At the r²SCAN level, TaNb6Co6 [R-3m] (+1.5% biaxial strain in the (10-10) plane, other dimensions held) shows a density of states within about 0.4 eV of the Fermi energy of 1.052 states/eV per atom, a strain energy of 9.728 meV atom⁻¹ and a mean in-plane normal stress in the tension-positive convention of 7.490 GPa.
At the CHGNet 0.3.0 (machine-learned potential) level, SrRuFeO6 [P-31c] (-1.5% biaxial strain in the (0001) plane) shows a strain energy of 2.004 meV atom⁻¹ and a mean in-plane normal stress in the tension-positive convention of -1.608 GPa.
At the r²SCAN level, β-Nb2C (at 9 GPa) shows a density of states within about 0.2 eV of the Fermi energy of 0.392 states/eV per atom.
At the GGA-PBEsol level, Pb3ZnSTe3 [R3m] shows a me* of 0.85 mₑ.
At the r²SCAN level, CoMgPI [Pmm2, no. 25] shows a theoretical bandgap energy of 0.00 eV.
According to r²SCAN+D3(BJ), C7H4Br2Se [P2_1/m, no. 11] (remark: doubtful) has a me* of 1.37 mₑ.
At the PET-OMAD-S (machine-learned potential) level, PbAuAs [P2_13, no. 198] shows a Hill-averaged shear modulus GH of 14.43 GPa, an E_Hill of 40.66 GPa, an elastic tensor component C11 of 97.60 GPa, an elastic tensor component C12 of 62.46 GPa, an elastic tensor component C44 of 12.65 GPa and a Hill-averaged Poisson ratio of 0.409.
At the PET-OMat-S (machine-learned potential) level, fergusonite YNbO4 [C2/c] shows an atomic volume of 12.7 Å^3/atom. When it is measured, the volume is 12.36 Å³/atom (diffraction).